DFT results

According to TPSS, CsBaHgBi (space group F4̄3m, no. 216) has a volume of 41.4 Å3/atom.
According to BLYP, ZnPo (space group P6₃mc, no. 186) (+3% biaxial strain in the (0001) plane) has a volume of 36.9 Å3/atom. As measured, unstrained ZnPo (F-43m) has a volume of 31.39 Å³/atom (diffraction).
According to r²SCAN, Cd₆TeS₅ (space group P31m, no. 157) has a volume of 26.9 Å3/atom.
According to PET-OMat-S (machine-learned potential), PbTi3O7 (space group P21/m) (-3% uniaxial strain along [010]) has a volume of 12.5 Å3/atom.